Relaxed structures from a DFT study of Ba on Si's site in Si2CN4 (Aea2)

They can include metastable forms and reference structures, such as a clean host or a free molecule. Learned potentials proposed many of the starting structures, and made any amorphous part.

A periodic cell (BaC12N48Si23, charge +2, net moment 4 μB), relaxed in HSE06:
84
Lattice="10.9346 0 0 5.4673 -6.963 -7.2743 5.4673 6.963 -7.2743" pbc="T T T"
C 16.397 0.032 -14.361
C 10.981 -0.635 -13.137
N 10.992 0.219 -12.299
N 13.785 -1.172 -11.98
N 18.95 1.205 -11.985
N 19.196 -1.185 -11.873
C 13.755 0.026 -11.935
C 19.067 0.011 -11.934
N 13.705 1.227 -11.864
Si 7.699 -4.132 -9.786
Si 15.857 -2.632 -9.797
Si 13.177 -4.086 -9.733
Si 10.432 -2.765 -9.735
Si 11.497 2.834 -9.706
Si 16.968 2.927 -9.743
Si 8.769 4.183 -9.723
Si 14.221 4.205 -9.725
N 16.143 -1.031 -9.46
C 16.389 0.142 -9.477
N 10.686 -1.135 -9.408
C 10.934 0.041 -9.419
N 11.176 1.214 -9.359
N 16.614 1.311 -9.431
N 17.146 -3.552 -9.146
N 11.664 -3.734 -8.996
N 8.932 -3.249 -8.996
N 14.404 -3.122 -8.988
N 13.009 3.249 -8.974
N 7.532 3.259 -8.967
N 10.276 3.83 -8.984
N 15.747 3.88 -8.973
Ba 16.198 -5.503 -7.734
Si 11.508 -4.128 -7.326
Si 8.748 -2.863 -7.323
Si 14.176 -2.684 -7.326
Si 7.704 2.759 -7.326
Si 13.127 2.898 -7.302
Si 15.898 4.026 -7.284
Si 10.391 4.188 -7.306
N 8.057 1.112 -7.155
N 11.227 -5.768 -7.096
N 8.23 -1.283 -7.06
N 13.863 -1.067 -7.134
C 8.148 -0.082 -7.128
C 13.669 0.113 -7.082
N 13.48 1.286 -6.977
N 10.631 5.837 -7.035
N 5.434 5.685 -6.922
N 7.607 -3.926 -6.552
N 13.023 -3.718 -6.566
N 10.27 -3.19 -6.571
N 11.632 3.268 -6.554
N 8.892 3.743 -6.569
N 14.373 3.844 -6.562
N 15.629 -3.156 -6.496
N 6.179 3.077 -6.55
Si 13.156 -4.1 -4.881
Si 10.42 -2.756 -4.907
Si 11.474 2.867 -4.892
Si 8.735 4.16 -4.916
Si 14.21 4.175 -4.876
Si 7.729 -4.137 -4.833
Si 4.977 -2.804 -4.832
Si 6.014 2.808 -4.846
N 5.408 -1.184 -4.684
N 10.787 -1.111 -4.749
C 10.898 0.08 -4.691
C 5.506 0.01 -4.625
N 10.996 1.274 -4.562
N 5.609 1.201 -4.514
N 13.048 3.107 -4.199
N 4.819 3.857 -4.151
N 10.268 3.889 -4.169
N 6.198 -3.785 -4.117
N 11.654 -3.69 -4.137
N 3.458 -3.179 -4.107
N 8.92 -3.104 -4.118
N 7.543 3.181 -4.136
N 2.959 -1.105 -2.268
N 8.373 -1.111 -2.204
C 2.606 0.029 -2.211
C 8.246 0.073 -2.203
N 2.19 1.171 -2.075
N 8.213 1.281 -2.092

A periodic cell (BaC12N48Si23, charge +1, net moment 3 μB), relaxed in HSE06 with forces of up to 0.11 eV/Å left:
84
Lattice="10.9346 0 0 5.4673 -6.963 -7.2743 5.4673 6.963 -7.2743" pbc="T T T"
C 16.396 0.032 -14.366
C 10.977 -0.639 -13.139
N 10.976 0.207 -12.294
N 13.793 -1.158 -11.986
N 18.922 1.19 -11.971
N 19.194 -1.196 -11.871
C 13.755 0.041 -11.942
C 19.055 0 -11.928
N 13.694 1.24 -11.873
Si 7.713 -4.129 -9.763
Si 15.841 -2.627 -9.776
Si 13.177 -4.079 -9.726
Si 10.439 -2.765 -9.74
Si 11.496 2.846 -9.73
Si 16.975 2.932 -9.743
Si 8.785 4.185 -9.744
Si 14.215 4.197 -9.721
N 16.089 -1.006 -9.492
C 16.365 0.157 -9.484
N 10.722 -1.136 -9.429
C 10.947 0.045 -9.439
N 11.168 1.222 -9.381
N 16.625 1.32 -9.423
N 17.13 -3.583 -9.201
N 11.657 -3.741 -8.998
N 8.938 -3.218 -8.997
N 14.395 -3.124 -8.978
N 13.007 3.235 -8.974
N 7.536 3.282 -8.968
N 10.28 3.824 -8.981
N 15.745 3.876 -8.973
Ba 16.148 -5.443 -7.691
Si 11.503 -4.116 -7.323
Si 8.744 -2.837 -7.325
Si 14.247 -2.727 -7.28
Si 7.709 2.785 -7.33
Si 13.132 2.859 -7.303
Si 15.892 4.02 -7.282
Si 10.407 4.179 -7.306
N 8.083 1.145 -7.162
N 11.169 -5.757 -7.105
N 8.264 -1.246 -7.063
N 13.753 -1.119 -7.123
C 8.173 -0.049 -7.134
C 13.64 0.067 -7.084
N 13.518 1.26 -6.996
N 10.688 5.821 -7.034
N 5.431 5.68 -6.922
N 7.604 -3.904 -6.568
N 13.007 -3.741 -6.574
N 10.259 -3.178 -6.569
N 8.899 3.762 -6.564
N 14.368 3.826 -6.558
N 15.693 -3.141 -6.543
N 6.183 3.082 -6.545
N 11.634 3.238 -6.548
Si 13.164 -4.101 -4.897
Si 4.969 -2.82 -4.927
Si 10.421 -2.764 -4.903
Si 11.473 2.862 -4.879
Si 8.74 4.173 -4.909
Si 14.206 4.165 -4.875
Si 7.717 -4.119 -4.848
Si 6.02 2.792 -4.839
N 10.776 -1.117 -4.725
C 10.896 0.073 -4.675
N 5.353 -1.181 -4.6
C 5.491 0.002 -4.575
N 10.999 1.267 -4.555
N 5.63 1.2 -4.48
N 13.047 3.098 -4.183
N 4.816 3.848 -4.154
N 10.273 3.894 -4.163
N 6.198 -3.77 -4.131
N 11.657 -3.693 -4.139
N 3.461 -3.187 -4.116
N 8.921 -3.106 -4.115
N 7.547 3.197 -4.132
N 2.985 -1.104 -2.272
N 8.363 -1.121 -2.192
C 2.648 0.034 -2.2
C 8.235 0.065 -2.208
N 2.248 1.177 -2.052
N 8.196 1.272 -2.114

A periodic cell (BaC12N48Si23, net moment 2 μB), relaxed in HSE06 with forces of up to 0.12 eV/Å left:
84
Lattice="10.9346 0 0 5.4673 -6.963 -7.2743 5.4673 6.963 -7.2743" pbc="T T T"
C 16.392 0.029 -14.371
C 10.995 -0.575 -13.198
N 11.001 0.274 -12.384
N 13.821 -1.143 -11.96
N 18.877 1.178 -11.956
C 19.05 -0.008 -11.913
C 13.773 0.054 -11.926
N 19.182 -1.203 -11.841
N 13.77 1.256 -11.85
Si 7.711 -4.127 -9.758
Si 15.841 -2.639 -9.766
Si 13.167 -4.078 -9.73
Si 10.432 -2.77 -9.749
Si 11.502 2.839 -9.726
Si 16.961 2.939 -9.729
Si 8.781 4.17 -9.739
Si 14.218 4.195 -9.715
N 16.091 -1.015 -9.482
C 10.946 0.04 -9.464
C 16.362 0.151 -9.483
N 10.718 -1.14 -9.444
N 11.166 1.216 -9.385
N 16.622 1.314 -9.432
N 17.12 -3.609 -9.198
N 11.651 -3.735 -8.992
N 8.937 -3.215 -8.988
N 14.384 -3.125 -8.98
N 13.01 3.226 -8.966
N 7.533 3.272 -8.964
N 10.279 3.812 -8.975
N 15.739 3.886 -8.972
Ba 16.13 -5.522 -7.675
Si 11.5 -4.115 -7.319
Si 8.742 -2.833 -7.319
Si 14.246 -2.741 -7.281
Si 7.681 2.797 -7.315
Si 13.154 2.866 -7.289
Si 15.924 4.147 -7.273
Si 10.403 4.17 -7.3
N 8.095 1.155 -7.153
N 11.158 -5.758 -7.111
N 8.266 -1.239 -7.062
N 13.758 -1.13 -7.123
C 8.179 -0.039 -7.13
C 13.63 0.056 -7.08
N 13.488 1.245 -6.989
N 5.487 5.729 -7.011
N 10.688 5.818 -7.044
N 7.616 -3.91 -6.561
N 13.004 -3.748 -6.566
N 10.26 -3.174 -6.564
N 6.155 3.063 -6.554
N 8.893 3.765 -6.56
N 14.378 3.829 -6.557
N 15.691 -3.156 -6.543
N 11.639 3.241 -6.544
Si 13.161 -4.116 -4.887
Si 4.974 -2.834 -4.924
Si 10.419 -2.765 -4.894
Si 6.008 2.789 -4.86
Si 11.47 2.872 -4.873
Si 8.728 4.185 -4.907
Si 14.211 4.17 -4.885
Si 7.725 -4.133 -4.841
N 10.784 -1.115 -4.731
C 10.9 0.075 -4.679
N 5.342 -1.189 -4.604
C 5.495 -0.006 -4.567
N 11 1.269 -4.56
N 5.651 1.188 -4.458
N 13.04 3.106 -4.177
N 10.261 3.893 -4.156
N 6.211 -3.762 -4.121
N 11.656 -3.691 -4.131
N 3.467 -3.205 -4.112
N 8.918 -3.097 -4.114
N 7.534 3.205 -4.134
N 4.805 3.823 -4.149
N 2.999 -1.115 -2.281
N 8.322 -1.126 -2.21
C 2.666 0.026 -2.207
C 8.208 0.061 -2.216
N 2.281 1.172 -2.067
N 8.173 1.268 -2.121

A periodic cell (BaC12N48Si23, charge -1, net moment 1 μB), relaxed in HSE06:
84
Lattice="10.9346 0 0 5.4673 -6.963 -7.2743 5.4673 6.963 -7.2743" pbc="T T T"
C 16.399 0.019 -14.384
C 10.989 -0.56 -13.225
N 10.994 0.255 -12.377
N 13.814 -1.128 -12.006
N 18.884 1.174 -11.956
C 19.057 -0.013 -11.915
C 13.762 0.064 -11.926
N 19.188 -1.207 -11.844
N 13.752 1.265 -11.81
Si 7.642 -4.103 -9.765
Si 15.91 -2.712 -9.753
Si 13.186 -4.064 -9.727
Si 10.425 -2.784 -9.744
Si 11.504 2.834 -9.722
Si 16.95 2.901 -9.73
Si 8.764 4.168 -9.712
Si 14.223 4.202 -9.71
N 16.036 -1.031 -9.544
C 10.957 0.03 -9.467
C 16.329 0.122 -9.513
N 10.707 -1.144 -9.45
N 11.201 1.202 -9.384
N 16.604 1.289 -9.431
N 17.138 -3.616 -9.165
N 11.663 -3.734 -8.994
N 8.942 -3.24 -9.004
N 14.407 -3.145 -8.965
N 7.522 3.241 -8.959
N 13.011 3.235 -8.966
N 10.273 3.788 -8.969
N 15.745 3.877 -8.976
Ba 16.2 -5.412 -7.658
Si 11.493 -4.117 -7.323
Si 8.721 -2.858 -7.344
Si 14.232 -2.723 -7.277
Si 7.68 2.789 -7.309
Si 13.172 2.868 -7.29
Si 10.415 4.152 -7.299
Si 15.935 4.169 -7.283
N 13.618 -1.135 -7.178
N 11.13 -5.761 -7.128
N 8.257 -1.251 -7.077
C 8.167 -0.052 -7.124
C 13.607 0.059 -7.118
N 8.084 1.144 -7.123
N 10.734 5.8 -7.054
N 13.58 1.257 -7.014
N 5.49 5.758 -7.046
N 12.995 -3.757 -6.562
N 10.247 -3.181 -6.568
N 6.16 3.085 -6.552
N 8.896 3.765 -6.569
N 14.389 3.851 -6.571
N 7.627 -3.926 -6.537
N 15.66 -3.051 -6.5
N 11.649 3.218 -6.549
Si 13.153 -4.12 -4.882
Si 4.939 -2.803 -4.89
Si 10.415 -2.766 -4.897
Si 6.024 2.809 -4.859
Si 11.483 2.879 -4.861
Si 8.747 4.196 -4.912
Si 14.221 4.162 -4.891
Si 7.714 -4.122 -4.826
N 10.8 -1.124 -4.727
C 10.909 0.07 -4.689
N 11.001 1.264 -4.595
N 5.303 -1.17 -4.48
C 5.491 0.009 -4.518
N 5.686 1.2 -4.48
N 13.069 3.094 -4.208
N 4.82 3.834 -4.152
N 10.266 3.907 -4.18
N 6.194 -3.749 -4.114
N 11.64 -3.711 -4.133
N 3.441 -3.209 -4.082
N 8.911 -3.081 -4.111
N 7.546 3.223 -4.132
N 2.993 -1.134 -2.223
N 8.334 -1.124 -2.198
C 2.676 0.021 -2.189
C 8.222 0.064 -2.216
N 2.324 1.172 -2.092
N 8.168 1.269 -2.144

A periodic cell (BaC12N48Si23, charge -2), relaxed in HSE06 with forces of up to 0.14 eV/Å left:
84
Lattice="10.9346 0 0 5.4673 -6.963 -7.2743 5.4673 6.963 -7.2743" pbc="T T T"
C 16.382 0.041 -14.389
C 10.963 -0.601 -13.221
N 10.976 0.166 -12.33
N 13.814 -1.125 -12.002
N 18.895 1.176 -11.955
N 19.174 -1.209 -11.874
C 19.057 -0.012 -11.93
C 13.73 0.063 -11.831
N 13.668 1.245 -11.623
Si 7.651 -4.099 -9.771
Si 15.898 -2.729 -9.765
Si 13.185 -4.074 -9.731
Si 10.413 -2.784 -9.733
Si 11.505 2.837 -9.744
Si 16.962 2.887 -9.74
Si 8.763 4.157 -9.714
Si 14.234 4.189 -9.733
N 16.022 -1.042 -9.554
N 10.706 -1.14 -9.459
C 10.946 0.035 -9.468
C 16.336 0.106 -9.523
N 11.177 1.211 -9.377
N 16.636 1.267 -9.443
N 17.132 -3.629 -9.2
N 11.665 -3.731 -8.998
N 8.942 -3.251 -8.993
N 14.398 -3.144 -8.972
N 7.53 3.219 -8.962
N 13.009 3.241 -8.977
N 10.278 3.797 -8.976
N 15.75 3.848 -8.985
Ba 16.404 -5.294 -7.472
Si 11.492 -4.089 -7.317
Si 8.691 -2.945 -7.291
Si 14.205 -2.701 -7.29
Si 7.693 2.761 -7.309
Si 13.166 2.88 -7.302
Si 10.41 4.167 -7.308
Si 15.94 4.162 -7.3
N 13.523 -1.128 -7.245
C 13.546 0.064 -7.155
N 11.109 -5.739 -7.123
N 8.293 -1.265 -7.114
C 8.192 -0.074 -7.13
N 8.102 1.133 -7.103
N 5.466 5.761 -7.067
N 10.723 5.819 -7.07
N 13.552 1.26 -7.02
N 13.009 -3.768 -6.569
N 10.302 -3.102 -6.583
N 6.17 3.09 -6.557
N 11.652 3.244 -6.554
N 8.895 3.768 -6.578
N 14.398 3.839 -6.578
N 7.662 -3.988 -6.526
N 15.631 -2.927 -6.5
Si 7.727 -4.138 -4.887
Si 13.163 -4.115 -4.89
Si 4.949 -2.776 -4.887
Si 10.425 -2.761 -4.905
Si 6.027 2.823 -4.865
Si 11.483 2.889 -4.868
Si 8.742 4.212 -4.921
Si 14.223 4.159 -4.901
C 10.915 0.072 -4.672
N 10.811 -1.123 -4.642
N 11.007 1.268 -4.643
C 5.487 0.023 -4.488
N 5.671 1.215 -4.492
N 5.302 -1.154 -4.405
N 13.072 3.097 -4.218
N 4.817 3.838 -4.151
N 10.26 3.908 -4.194
N 6.191 -3.755 -4.133
N 11.653 -3.717 -4.139
N 3.448 -3.209 -4.085
N 8.927 -3.097 -4.124
N 7.549 3.223 -4.138
N 2.966 -1.152 -2.217
N 8.37 -1.132 -2.204
C 2.669 0.01 -2.208
C 8.241 0.056 -2.218
N 8.15 1.257 -2.156
N 2.338 1.166 -2.138

A periodic cell (BaC12N48Si23, charge +2), relaxed in DD-RSH-CAM with forces of up to 0.22 eV/Å left:
84
Lattice="10.9346 0 0 5.4673 -6.963 -7.2743 5.4673 6.963 -7.2743" pbc="T T T"
C 16.394 0.04 -14.382
C 10.967 -0.677 -13.189
N 11.008 0.168 -12.352
N 13.841 -1.145 -11.961
C 13.75 0.043 -11.954
C 19.085 0.007 -11.963
N 18.949 1.193 -11.99
N 19.24 -1.178 -11.935
N 13.641 1.234 -11.931
Si 7.729 -4.126 -9.775
Si 15.852 -2.646 -9.786
Si 13.178 -4.087 -9.724
Si 10.443 -2.758 -9.732
Si 11.48 2.85 -9.707
Si 16.967 2.894 -9.736
Si 8.749 4.18 -9.704
Si 14.221 4.193 -9.709
N 10.712 -1.123 -9.454
C 10.943 0.049 -9.47
C 16.411 0.108 -9.489
N 16.654 1.265 -9.482
N 16.164 -1.058 -9.44
N 11.17 1.218 -9.428
N 17.149 -3.584 -9.159
N 11.675 -3.715 -8.978
N 8.946 -3.225 -8.982
N 14.413 -3.148 -8.963
N 12.979 3.278 -8.961
N 10.252 3.817 -8.965
N 15.726 3.802 -8.955
N 7.513 3.265 -8.945
Ba 16.171 -5.496 -7.732
Si 11.502 -4.125 -7.315
Si 8.786 -2.815 -7.316
Si 14.139 -2.681 -7.32
Si 7.71 2.779 -7.307
Si 13.107 2.892 -7.3
Si 15.885 3.965 -7.277
Si 10.39 4.198 -7.296
N 13.781 -1.077 -7.171
N 8.085 1.141 -7.151
N 11.198 -5.762 -7.113
N 8.296 -1.233 -7.065
C 8.195 -0.042 -7.129
C 13.603 0.1 -7.128
N 10.655 5.845 -7.066
N 13.426 1.267 -7.043
N 5.381 5.647 -6.953
N 13.014 -3.73 -6.551
N 7.61 -3.831 -6.533
N 10.282 -3.179 -6.549
N 15.582 -3.128 -6.462
N 6.189 3.076 -6.529
N 11.628 3.281 -6.537
N 8.893 3.766 -6.55
N 14.374 3.784 -6.546
Si 13.152 -4.112 -4.87
Si 10.426 -2.759 -4.884
Si 11.477 2.864 -4.883
Si 8.739 4.178 -4.898
Si 14.212 4.162 -4.877
Si 7.721 -4.112 -4.823
Si 4.951 -2.776 -4.801
Si 6.023 2.812 -4.832
N 5.339 -1.154 -4.657
N 10.765 -1.112 -4.706
C 10.914 0.068 -4.684
C 5.498 0.025 -4.602
N 11.052 1.254 -4.593
N 5.661 1.201 -4.497
N 13.038 3.136 -4.176
N 6.196 -3.74 -4.108
N 11.661 -3.692 -4.12
N 3.448 -3.195 -4.081
N 8.93 -3.122 -4.095
N 7.536 3.219 -4.116
N 4.809 3.832 -4.137
N 10.257 3.853 -4.146
N 2.934 -1.108 -2.265
N 8.448 -1.106 -2.197
C 2.623 0.03 -2.211
C 8.271 0.065 -2.216
N 2.241 1.178 -2.08
N 8.196 1.266 -2.127

A periodic cell (BaC12N48Si23, charge +1, net moment 3 μB), relaxed in DD-RSH-CAM with forces of up to 0.14 eV/Å left:
84
Lattice="10.9346 0 0 5.4673 -6.963 -7.2743 5.4673 6.963 -7.2743" pbc="T T T"
C 16.392 0.041 -14.391
C 10.968 -0.699 -13.188
N 11.013 0.121 -12.328
N 13.848 -1.138 -11.969
C 19.079 0.003 -11.969
C 13.756 0.051 -11.956
N 18.938 1.186 -11.996
N 19.234 -1.184 -11.939
N 13.647 1.241 -11.929
Si 7.737 -4.123 -9.766
Si 15.839 -2.646 -9.769
Si 13.178 -4.08 -9.713
Si 10.446 -2.754 -9.74
Si 11.477 2.865 -9.729
Si 16.977 2.896 -9.74
Si 8.756 4.183 -9.721
Si 14.221 4.19 -9.705
N 10.716 -1.117 -9.465
N 16.117 -1.037 -9.494
C 10.944 0.056 -9.482
C 16.399 0.118 -9.506
N 16.676 1.269 -9.472
N 11.166 1.226 -9.441
N 17.143 -3.595 -9.193
N 11.666 -3.714 -8.983
N 8.949 -3.207 -8.987
N 14.411 -3.155 -8.953
N 12.977 3.27 -8.964
N 10.252 3.816 -8.963
N 15.728 3.791 -8.954
N 7.517 3.277 -8.943
Ba 16.14 -5.375 -7.604
Si 11.501 -4.111 -7.315
Si 8.777 -2.804 -7.321
Si 14.223 -2.713 -7.265
Si 7.71 2.793 -7.307
Si 13.109 2.859 -7.303
Si 15.883 3.955 -7.277
Si 10.398 4.192 -7.296
N 13.693 -1.115 -7.182
N 8.094 1.158 -7.154
N 11.162 -5.755 -7.131
N 8.316 -1.214 -7.075
C 8.205 -0.025 -7.134
C 13.578 0.062 -7.137
N 13.445 1.245 -7.055
N 10.681 5.838 -7.066
N 5.375 5.643 -6.964
N 12.995 -3.738 -6.558
N 10.268 -3.178 -6.551
N 7.621 -3.842 -6.545
N 15.649 -3.078 -6.504
N 6.192 3.081 -6.524
N 11.631 3.269 -6.532
N 8.898 3.773 -6.545
N 14.372 3.771 -6.549
Si 13.163 -4.103 -4.887
Si 4.939 -2.788 -4.901
Si 10.425 -2.767 -4.886
Si 11.476 2.863 -4.873
Si 8.739 4.179 -4.891
Si 14.212 4.157 -4.881
Si 7.712 -4.101 -4.83
Si 6.025 2.792 -4.826
N 10.765 -1.119 -4.707
C 10.917 0.061 -4.686
N 11.055 1.247 -4.602
N 5.294 -1.156 -4.533
C 5.481 0.013 -4.54
N 5.669 1.198 -4.475
N 13.042 3.129 -4.172
N 6.193 -3.733 -4.124
N 11.659 -3.701 -4.127
N 3.451 -3.2 -4.084
N 8.93 -3.124 -4.092
N 7.535 3.227 -4.109
N 4.809 3.83 -4.144
N 10.257 3.858 -4.14
N 2.95 -1.106 -2.259
N 8.444 -1.111 -2.193
C 2.648 0.035 -2.206
C 8.269 0.063 -2.21
N 2.282 1.185 -2.077
N 8.179 1.26 -2.127

A periodic cell (BaC12N48Si23, net moment 2 μB), relaxed in DD-RSH-CAM with forces of up to 0.15 eV/Å left:
84
Lattice="10.9346 0 0 5.4673 -6.963 -7.2743 5.4673 6.963 -7.2743" pbc="T T T"
C 16.389 0.039 -14.396
C 10.988 -0.63 -13.235
N 11.04 0.197 -12.415
C 19.076 -0.008 -11.96
N 18.904 1.172 -11.98
N 19.213 -1.196 -11.922
N 13.883 -1.124 -11.938
C 13.772 0.063 -11.94
N 13.715 1.257 -11.906
Si 7.741 -4.124 -9.764
Si 15.841 -2.66 -9.756
Si 13.169 -4.077 -9.716
Si 10.441 -2.755 -9.747
Si 11.482 2.859 -9.73
Si 16.961 2.905 -9.721
Si 8.754 4.17 -9.716
Si 14.223 4.191 -9.703
N 10.717 -1.12 -9.478
N 16.135 -1.051 -9.473
C 10.945 0.053 -9.511
C 16.4 0.11 -9.5
N 11.164 1.222 -9.454
N 16.663 1.265 -9.479
N 17.134 -3.633 -9.194
N 11.659 -3.712 -8.976
N 8.947 -3.199 -8.978
N 14.402 -3.156 -8.954
N 12.977 3.267 -8.959
N 10.253 3.805 -8.959
N 15.721 3.808 -8.955
N 7.516 3.264 -8.941
Ba 16.114 -5.484 -7.586
Si 11.498 -4.109 -7.309
Si 8.777 -2.799 -7.312
Si 14.22 -2.726 -7.262
Si 7.687 2.808 -7.293
Si 13.134 2.864 -7.295
Si 15.91 4.099 -7.27
Si 10.396 4.183 -7.293
N 13.68 -1.129 -7.173
N 11.142 -5.753 -7.135
N 8.321 -1.206 -7.069
C 8.209 -0.015 -7.126
C 13.563 0.05 -7.135
N 8.098 1.167 -7.143
N 13.42 1.231 -7.061
N 10.697 5.833 -7.076
N 5.422 5.692 -7.041
N 7.626 -3.84 -6.539
N 12.996 -3.756 -6.548
N 10.271 -3.169 -6.545
N 15.649 -3.081 -6.505
N 6.171 3.076 -6.532
N 11.638 3.268 -6.53
N 8.895 3.778 -6.539
N 14.382 3.766 -6.545
Si 13.157 -4.122 -4.873
Si 4.937 -2.8 -4.899
Si 10.422 -2.772 -4.873
Si 11.474 2.866 -4.87
Si 8.735 4.194 -4.887
Si 14.216 4.157 -4.89
Si 7.716 -4.113 -4.825
Si 6.019 2.795 -4.846
N 10.771 -1.122 -4.702
C 10.922 0.058 -4.685
N 11.059 1.243 -4.607
N 5.276 -1.159 -4.533
C 5.48 0.008 -4.54
N 5.687 1.19 -4.473
N 13.035 3.13 -4.169
N 6.2 -3.727 -4.119
N 11.655 -3.704 -4.115
N 3.451 -3.219 -4.078
N 8.925 -3.118 -4.092
N 7.527 3.238 -4.11
N 4.799 3.806 -4.136
N 10.254 3.855 -4.132
N 2.959 -1.118 -2.269
N 8.399 -1.112 -2.22
C 2.671 0.027 -2.214
C 8.237 0.061 -2.222
N 2.331 1.182 -2.095
N 8.15 1.259 -2.133

A periodic cell (BaC12N48Si23, charge -1, net moment 1 μB), relaxed in DD-RSH-CAM:
84
Lattice="10.9346 0 0 5.4673 -6.963 -7.2743 5.4673 6.963 -7.2743" pbc="T T T"
C 16.393 0.03 -14.398
C 10.978 -0.602 -13.267
N 11.027 0.207 -12.431
N 13.853 -1.116 -11.988
C 19.087 -0.004 -11.956
N 18.901 1.175 -11.976
N 19.235 -1.189 -11.914
C 13.753 0.068 -11.932
N 13.703 1.262 -11.846
Si 7.653 -4.091 -9.754
Si 13.182 -4.067 -9.713
Si 10.428 -2.774 -9.741
Si 15.91 -2.736 -9.743
Si 11.485 2.851 -9.719
Si 16.951 2.872 -9.722
Si 8.745 4.173 -9.696
Si 14.224 4.193 -9.693
N 16.061 -1.055 -9.557
N 10.714 -1.128 -9.485
C 10.954 0.041 -9.51
C 16.36 0.09 -9.534
N 16.649 1.247 -9.469
N 11.188 1.209 -9.443
N 17.141 -3.634 -9.165
N 11.666 -3.712 -8.977
N 8.948 -3.219 -8.987
N 12.982 3.263 -8.953
N 10.25 3.785 -8.95
N 15.724 3.804 -8.957
N 14.414 -3.171 -8.944
N 7.507 3.249 -8.94
Ba 16.209 -5.384 -7.63
Si 11.492 -4.113 -7.311
Si 8.755 -2.818 -7.333
Si 14.219 -2.725 -7.265
Si 7.682 2.803 -7.294
Si 13.141 2.865 -7.287
Si 15.919 4.116 -7.276
Si 10.404 4.169 -7.289
N 13.63 -1.132 -7.202
C 13.567 0.052 -7.151
N 11.135 -5.76 -7.14
N 8.314 -1.213 -7.075
C 8.198 -0.024 -7.123
N 8.086 1.161 -7.126
N 13.484 1.24 -7.064
N 5.426 5.712 -7.068
N 10.715 5.821 -7.076
N 14.39 3.783 -6.552
N 7.647 -3.862 -6.51
N 12.982 -3.745 -6.547
N 10.255 -3.183 -6.548
N 15.627 -3.045 -6.472
N 6.171 3.086 -6.528
N 11.639 3.25 -6.532
N 8.894 3.774 -6.549
Si 13.154 -4.12 -4.874
Si 4.917 -2.788 -4.874
Si 10.42 -2.771 -4.878
Si 11.483 2.878 -4.854
Si 8.746 4.202 -4.893
Si 14.222 4.156 -4.891
Si 7.711 -4.109 -4.803
Si 6.028 2.807 -4.842
N 10.773 -1.125 -4.707
C 10.924 0.059 -4.692
N 11.062 1.241 -4.627
N 5.264 -1.15 -4.482
C 5.483 0.015 -4.521
N 5.711 1.192 -4.492
N 13.053 3.135 -4.187
N 10.249 3.866 -4.16
N 6.193 -3.715 -4.105
N 11.648 -3.709 -4.115
N 3.435 -3.215 -4.058
N 8.924 -3.106 -4.084
N 7.537 3.243 -4.111
N 4.809 3.812 -4.138
N 2.967 -1.13 -2.225
N 8.401 -1.115 -2.208
C 2.687 0.028 -2.199
C 8.242 0.061 -2.224
N 8.141 1.256 -2.159
N 2.373 1.183 -2.112

A periodic cell (BaC12N48Si23, charge -2), relaxed in DD-RSH-CAM:
84
Lattice="10.9346 0 0 5.4673 -6.963 -7.2743 5.4673 6.963 -7.2743" pbc="T T T"
C 16.383 0.045 -14.403
C 10.951 -0.65 -13.251
N 10.999 0.098 -12.361
N 13.857 -1.112 -11.981
C 19.08 -0.003 -11.966
N 18.911 1.178 -11.976
N 19.206 -1.19 -11.933
C 13.727 0.072 -11.858
N 13.629 1.248 -11.7
Si 7.661 -4.088 -9.765
Si 15.899 -2.753 -9.753
Si 13.176 -4.076 -9.719
Si 10.416 -2.774 -9.728
Si 11.487 2.85 -9.737
Si 16.958 2.863 -9.727
Si 8.743 4.161 -9.698
Si 14.233 4.186 -9.715
N 16.057 -1.067 -9.559
N 10.718 -1.128 -9.49
C 10.947 0.043 -9.506
C 16.362 0.076 -9.543
N 16.661 1.231 -9.486
N 11.171 1.213 -9.43
N 17.133 -3.656 -9.208
N 11.664 -3.716 -8.979
N 8.944 -3.227 -8.982
N 14.402 -3.17 -8.956
N 12.983 3.268 -8.963
N 10.252 3.788 -8.956
N 15.728 3.787 -8.963
N 7.511 3.232 -8.94
Ba 16.448 -5.273 -7.422
Si 11.487 -4.089 -7.305
Si 8.709 -2.905 -7.283
Si 14.196 -2.714 -7.281
N 13.564 -1.127 -7.252
Si 7.69 2.779 -7.291
Si 13.14 2.874 -7.298
Si 15.924 4.115 -7.29
Si 10.401 4.178 -7.297
C 13.529 0.056 -7.177
N 11.123 -5.745 -7.132
N 8.371 -1.216 -7.122
C 8.229 -0.039 -7.135
N 8.1 1.156 -7.109
N 13.476 1.244 -7.067
N 5.414 5.716 -7.085
N 10.712 5.833 -7.093
N 10.299 -3.12 -6.56
N 8.891 3.784 -6.556
N 14.394 3.784 -6.562
N 7.657 -3.896 -6.504
N 12.99 -3.752 -6.549
N 15.592 -2.956 -6.464
N 6.174 3.093 -6.531
N 11.643 3.265 -6.536
Si 7.72 -4.105 -4.881
Si 13.159 -4.112 -4.876
Si 4.93 -2.765 -4.868
Si 10.425 -2.767 -4.887
Si 11.481 2.884 -4.858
Si 8.736 4.218 -4.898
Si 14.223 4.159 -4.902
Si 6.025 2.824 -4.846
N 10.789 -1.122 -4.652
C 10.932 0.061 -4.683
N 11.066 1.245 -4.663
C 5.48 0.032 -4.503
N 5.696 1.211 -4.5
N 5.266 -1.132 -4.433
N 13.057 3.137 -4.203
N 10.242 3.87 -4.174
N 6.188 -3.724 -4.118
N 11.655 -3.714 -4.117
N 3.441 -3.214 -4.06
N 8.937 -3.118 -4.095
N 7.533 3.246 -4.116
N 4.803 3.821 -4.136
N 2.952 -1.146 -2.221
N 8.418 -1.123 -2.209
C 2.69 0.018 -2.219
C 8.247 0.053 -2.23
N 2.398 1.177 -2.16
N 8.11 1.242 -2.185
